Calculated properties

Q: What does PBEsol give for zinc tin antimonide (P-4m2)?
A: The mean atomic volume is 31.1 Å³ per atom.

Task: estimate the HSE12s result for Sc3SbSe2 (Immm) (at 0.5 GPa).
Answer: mean atomic volume 21.7 Å³ per atom

Task: estimate the mBEEF result for Zn2Ni3Si (R-3m).
Answer: mean atomic volume 11.9 Å³ per atom

Q: What does PBEsol give for NaHgSbS4 (I-4)?
A: The mean atomic volume is 28.8 Å³ per atom.

Q: What does r2SCAN give for In₃PtLa₄ (Pmm2)?
A: The mean atomic volume is 30.9 Å³ per atom.

Task: estimate the HSE06 result for CuW₂Ta₂ (I4/mmm).
Answer: mean atomic volume 16.0 Å³ per atom

Q: What does r2SCAN give for Si2CGe (Fmm2) (-0.8% uniaxial strain along [001])?
A: The mean atomic volume is 16.3 Å³ per atom.

Q: What does r2SCAN give for δ-AuSn (P63/mmc)?
A: The mean atomic volume is 23.0 Å³ per atom.
In experiments on it, the volume is 22.35 Å³/atom (diffraction).